Calculated properties

Q: What does PBE give for the 3R-AgCrO$_{2}$(10$\bar{1}$0) surface (4.4 Å thick film) (remark: not the ground state)?
A: The largest spin moment on one atom is 3.384 μB.

Task: estimate the PBE result for the (110) surface of Fe2CoCu (Pmmm) (4.2 Å film).
Answer: surface energy 1.9 J/m²

Q: What does PBE give for the NbMo(010) surface (Cmmm) (13.8 Å thick film)?
A: The density of states within about 0.2 eV of the Fermi level is 0.829 states/eV per atom.

Task: estimate the RPBE result for PbSbO2Br (I4mm).
Answer: volume 22 Å³ per atom

Q: What does LDA give for the (0001) surface of corundum V2O3 (R-3c) (4.7 Å film)?
A: The net magnetic moment is 0.7 μB per atom.

Q: What does PBEsol give for a N dopant on an O site in MgO (1 of 16 replaced)?
A: The substitution energy is 6.1 eV.

In the lab, GaSe (phase not stated) shows an electron affinity of 3.35 eV.
Q: What does LDA give for an isolated sheet of β-GaSe (P6$_{3}$/mmc) (layer count 2)?
A: The electron affinity is 4.1 eV.

Task: estimate the PET-OMat-S (machine-learned potential) result for the Mg$_{2}$SnSiN$_{4}$(100) surface (I$\bar{4}$) (9.5 Å thick film).
Answer: surface energy 2.7 J/m²

Q: What does PBEsol give for a Pb dopant on a Hf site (site 1 of 4) in Hf$_{4}$ZrNbN$_{6}$ (P3m1) (25% Pb-doped)?
A: The density of states within about 0.4 eV of the Fermi level is 0.290 states/eV per atom.

Task: estimate the PBE+D3(BJ) result for an As dopant on a Se site in WSSe (P$\bar{6}$m2) (1 of 8 replaced).
Answer: substitution energy 1.6 eV

As measured, SrTiO3 (Pm-3m) has a refractive index of 2.49. As measured, SrTiO3 (perovskite, Pm-3m) has an electronic permittivity of 5.2.
Q: What does PBEsol give for SrTiO$_{3}$ (P4mm)?
A: The mean electronic relative permittivity is 6.270 and the long-wavelength refractive index (mean over directions) is 2.504.

Q: What does WC give for BiNbO$_{4}$ (I4$_{1}$/amd) (remark: doubtful: it includes the strain energy of another functional's geometry)?
A: The formation energy is -2.1 eV per atom.

Experimentally, WMoS2Se2 (alloy, P63/mmc) has an optical gap of 1.74 eV (nanostructure, UV-Vis absorbance).
Q: What does HSE06@PBE give for WMoS2Se2 (Cm)?
A: The calculated band gap is 1.2 eV.

Q: What does PBE give for the (010) surface of RhSi (P21/c) (4.6 Å film)?
A: The surface energy is 1.6 J/m².

Q: What does PBE give for neutral As on the Sb site in InGaAsSb (R3m) (relative to the pure elements, supercell of 28 atoms)?
A: The formation energy is -0.5 eV.

Task: estimate the PBEsol result for the HfSnS$_{4}$(110) surface (Imma) (5.1 Å thick film).
Answer: surface energy 0.4 J/m²

Q: What does PBE+D3(BJ) give for TaMoS4 (C2/m)?
A: The formation energy is -1.1 eV per atom.

Task: estimate the MACE-MPA-0 (machine-learned potential) result for a Zr dopant on a Ta site in K$_{2}$TaNbO$_{6}$ (P4/mmm) (1 of 4 replaced).
Answer: substitution energy 0.5 eV

In experiments on TiCo2Al (Heusler), the saturation moment per atom is 0.185 μB.
Task: estimate the PBE result for TiCo$_{2}$Al (P4/mmm).
Answer: net magnetic moment 0.3 μB per atom

Q: What does LDA give for Hf3Si2 (P4/mbm)?
A: The calculated band gap is 0.0 eV.

Q: What does PBE give for CoPtNi (P3m1) (remark: doubtful: it includes the strain energy of another functional's geometry)?
A: The formation energy is 0.0 eV per atom.

Q: What does RPBE give for a neutral P vacancy defect (next to 2 Al and 2 Ga) in Ga$_{4}$AlP$_{5}$ (Imm2) (relative to the pure elements, supercell of 30 atoms) (remark: doubtful: it includes the strain energy of another functional's geometry)?
A: The formation energy is 3.6 eV.

Task: estimate the r2SCAN result for a Sn dopant on a Sb site in Ga$_{3}$As$_{2}$Sb (P3m1) (1 of 4 replaced).
Answer: lattice constant a 4.099 Å, lattice constant c 10.18 Å, mean distance from the doped site to its 4 nearest neighbours 2.584 Å and change in volume per atom -0.439 %

Experimentally, SiO2 (phase not stated) has a mean surface energy of 0.307 J/m² (silica).
Q: What does non-SCC DFTB (tight binding) give for the rutile-type SiO$_{2}$(100) surface (8.4 Å thick film)?
A: The surface energy is 0.9 J/m².